Calculated properties

Within DFT (PBEsol), Cs2TaBr4I2 (I4/mmm) is found to have an atomic volume of 36.2 Å³/atom. AlHf2Ru4Ti (Pmmm) was studied in r2SCAN meta-GGA, where its atomic volume equals 15.4 Å³/atom. KNaO2Tl2 (Cm) was studied in HSE06 hybrid DFT, where its atomic volume equals 22.5 Å³/atom. Co3Ga4 (C2/m) was studied in MACE-MPA-0 (machine-learned potential), where its atomic volume equals 13.2 Å³/atom. Cl4GaOTa (C2) was studied in r²SCAN+rVV10, where its atomic volume equals 22.8 Å³/atom. Ag12InAu3 (Fmm2) was studied in r2SCAN meta-GGA, where its atomic volume equals 17.6 Å³/atom. Within PET-MAD-S 1.6+D3(BJ) (machine-learned potential), In3SeF7 (P3m1) is found to have an atomic volume of 20.8 Å³/atom. Ag7Al3 (Pmm2) was studied in DFT (PBEsol), where its atomic volume equals 16.4 Å³/atom. Within HSE06 hybrid DFT, CaCdPH (P63mc) is found to have an atomic volume of 19.1 Å³/atom. Within r2SCAN meta-GGA, In2La2NiPt3 (P3m1) is found to have an atomic volume of 21.8 Å³/atom. Within DFT (PBEsol), Rh4InAl3 (P4/mmm) is found to have an atomic volume of 14.0 Å³/atom. Experimentally, ScS (Fm-3m) has a volume of 17.23 Å³/atom (diffraction). rock-salt ScS (Fm-3m) was studied in r2SCAN meta-GGA, where its atomic volume equals 17.8 Å³/atom. Within SevenNet-l3i5 (machine-learned potential), BaLaSr4 (Amm2) is found to have an atomic volume of 51.9 Å³/atom. Within DFT-LDA, infinite-layer CuO2Sr (P4/mmm) is found to have an atomic volume of 12.5 Å³/atom. Within HSE06+D3, BaBi2O4 (R-3m) is found to have an atomic volume of 20.6 Å³/atom. BiSb3Si6S18 (P3) was studied in r2SCAN meta-GGA, where its atomic volume equals 26.8 Å³/atom. Ni6AuAg3In2 (P3m1) was studied in HSE06 hybrid DFT, where its atomic volume equals 15.9 Å³/atom. Cu2MoPt3 (P4/mmm) was studied in r2SCAN meta-GGA, where its atomic volume equals 14.0 Å³/atom. Hf4LaO14Y3 (R-3m) was studied in SevenNet-0 (machine-learned potential), where its atomic volume equals 13.5 Å³/atom. As measured, Ni2Si (P63/mmc) has a volume of 10.51 Å³/atom (diffraction). Within r²SCAN+rVV10, Ni2Si (P4/nmm) is found to have an atomic volume of 11.1 Å³/atom. Within HSE06 hybrid DFT, SiTaV (P-62m) is found to have an atomic volume of 14.7 Å³/atom. As2Ba6Pt (C2/m) was studied in PET-MAD-S 1.6 (machine-learned potential), where its atomic volume equals 48.3 Å³/atom. Within DFT (PBEsol), AlBiS2 (P-1) is found to have an atomic volume of 21.6 Å³/atom. Within DFT (PBEsol), Sc5CuSe6S2 (R3m) is found to have an atomic volume of 22.7 Å³/atom.